Calculated properties

| Formula | Symmetry | System | expt. | Functional | Remark | Result |
|---|---|---|---|---|---|---|
| SrMoS3 | Pm-3m | - | - | DFT-PBEsol | - | mean density of states in a window of roughly ±0.2 eV centred on E$_{F}$ 0.506 states/eV per atom |
| Ba$_{6}$SnO$_{8}$ | Fm$\bar{3}$m | - | - | DFT (LDA) | - | mean atomic volume 20 Å^3/atom |
| Sr$_{2}$ZrTaO$_{6}$ | Fm$\bar{3}$m | under uniaxial strain of -0.5% in the [110] direction | - | DFT-HSE06 | - | computed bandgap energy 0.0 eV |
| Ag$_{2}$ZnSnOTe$_{3}$ | Cm | - | - | MACE-MPA-0 (machine-learned potential) | without LO-TO splitting | highest optical phonon frequency at Γ 433 cm⁻¹ |
| IrF$_{4}$ | Fdd2 | pressure: 7.5 GPa | - | DFT (LDA) | - | mean density of states in a window of roughly ±0.2 eV centred on E$_{F}$ 0.723 states/eV per atom; spin polarization around the Fermi energy -76.81 % |
| Fe$_{3}$CoNi$_{8}$ | C2/m | - | - | MEAM (force field) | - | Hill shear modulus 93.05 GPa; Young's modulus (Voigt–Reuss–Hill average) 240.0 GPa; ν$_{VRH}$ 0.290; longitudinal acoustic velocity (polycrystalline average) 6.056 km s⁻¹; aggregate shear-wave velocity V$_{S}$ 3.295 km s⁻¹; elastic Debye temperature θ$_{D}$ 488.6 K |
| tetragonal InTe | I4/mcm | +2.4% uniaxial strain along [001], other dimensions held | unstrained InTe (I4/mcm): band gap = 0.22 eV (polycrystal, optical absorption) | HISS | - | computed bandgap energy 0.5 eV |
| Co$_{4}$Ag$_{3}$ | I4/mmm | - | - | DFT-HSE06 | - | net spin moment 1.1 Bohr magnetons per atom |
| Na2TlAsO4 | I-42m | - | - | LAK | - | CBM effective mass 0.70 m_0 |
| W3Si2 | P4/mbm | -2% biaxial strain in the (001) plane | - | r2SCAN-L | - | mean density of states in a window of roughly ±0.2 eV centred on E$_{F}$ 0.515 states/eV per atom |
| Fe3Ge | Fm-3m | no spin | - | AM05 | - | mean density of states in a window of roughly ±0.2 eV centred on E$_{F}$ 3.132 states/eV per atom; mean Fermi speed 1.009 10⁵ m/s; relative energy vs. the run started from ferromagnetic order 317.9 meV per Fe atom |
| MnAl | Pm-3m | +1% biaxial strain in the (110) plane | unstrained MnAl (τ, P4/mmm): ordered moment = 1.94 μB (for Mn) | DFT-HSE06 | - | mean density of states in a window of roughly ±0.2 eV centred on E$_{F}$ 0.304 states/eV per atom; spin polarization around the Fermi energy -47.28 %; maximum site-projected spin moment 3.785 Bohr magnetons |